DFT results

| Crystal | Symmetry | System | Method | Result | experiment |
|---|---|---|---|---|---|
| Ni4PdCo | P2/m | - | PBEsol+DMFT | largest persistent d-electron local moment in the paramagnet 1.660 μB; largest equal-time local magnetic moment of any d shell 1.891 μB | - |
| Cu4PdSc | F-43m | - | r²SCAN+rVV10 | average volume per atom 13.2 Å³/atom | - |
| Ag2MgSiSe4 | I-4 | - | r2SCAN | mass density 4.824 g/cc; average nearest-neighbour interatomic distance 2.417 Å; length of lattice vector a 5.991 Å; cell parameter along the c axis 11.20 Å; average first-shell bond length around the Se site 2.287 Å | - |
| MgLi2Br4 | Cmmm | shear strain of +1.5% between the [100] and [001] directions | PBE0 | calculated bandgap 6.53 eV | - |
| CdAu2Sr | R-3m | - | HSE06 | D(E) averaged from about 0.2 eV below to about 0.2 eV above E_F 0.379 states/eV per atom; ⟨v_F⟩ 9.409 10⁵ m/s | - |
| Rb2TeS2 | Cmc21 | +3% biaxial strain in the (001) plane | HSE06 | calculated E_g (direct) 1.966 eV | - |
| AgLaCaS3 | P21/m | - | rSCAN | calculated bandgap 1.57 eV | - |
| lithium platinate | C2/m | uniaxially strained by +2.25% along [100], zero transverse strain | PBEsol | calculated E_g (direct) 1.974 eV | unstrained Li2PtO3 (C2/m): band gap 2.3 eV (UV-visible reflectance) |